SCAN predicts that NiAs-type chromium(II) telluride ([11-20] axis strained uniaxially by -1%) has a net magnetization of 2.00 μB per atom. In the lab, unstrained CrTe (P63/mmc) shows a saturation moment per atom of 1.25 μB.

GGA-PBEsol predicts that rhombohedral ordered Ge0.125Si0.875 (space group #146) has an average volume per atom of 18.3 A^3/atom.

revTPSS predicts that hexagonal O2WZr (space group #174) (under 8 GPa) has a calculated electronic band gap of 0.00 eV.

GGA-PBE predicts that orthorhombic ordered Ta0.5Nb0.5Bi (space group #44) (remark: doubtful) has a G_Hill of 42.44 GPa, an E_Hill of 113.0 GPa, a Voigt-Reuss-Hill Poisson ratio ν_VRH of 0.332, an isotropic aggregate VP of 3.690 km s⁻¹, a vt (polycrystal) of 1.852 km s⁻¹ and a θD^el of 216.8 K.

DFT-LDA gives monoclinic sodium chromium oxide (space group #12) (ε_biax = -4.5% in the (001) plane, all other strains zero) a net magnetization of 0.00 μB per atom.

SevenNet-l3i5 (machine-learned potential) gives tetragonal CoLa2O4 (space group #139) an average volume per atom of 13.9 A^3/atom. In the lab, CoLa2O4 (Cmce) shows a volume of 13.50 Å³/atom (diffraction).

PET-OMat-S (machine-learned potential) gives rhombohedral ordered Ge0.5Si0.5C (space group #160) (remark: without LO-TO splitting) a top zone-centre optical mode of 786 cm^-1.

HSE06 hybrid DFT predicts that rhombohedral NaS2Yb (space group #166) ([0001] axis strained uniaxially by +2%) (remark: 4f levels left out) has a calculated electronic band gap of 3.26 eV. Experimentally, unstrained NaS2Yb (R-3m) has a band gap of 2.7 eV (optical absorption).

GGA-PBE gives trigonal Nb3Se4Te4V (space group #156) (biaxial ε∥ = +1%, (10-10) plane) (remark: doubtful) a density of states N(E) averaged over approximately EF ± 0.4 eV of 0.702 states/eV per atom and a DOS spin polarization near EF of -3.35 %.

GGA-PBEsol gives cubic sodium hexafluoroscandate (space group #225) a heat of formation of -3.15 eV atom⁻¹.

GGA-PBEsol gives tetragonal Al8LaMn4 (space group #139) (ε_biax = -2.25% in the (001) plane, all other strains zero) a net magnetization of 0.61 μB per atom.

HSE03 predicts that LaBiFe2O6 (space group R3) (spins ferromagnetic) has a maximum atom-resolved spin moment of 4.238 μB.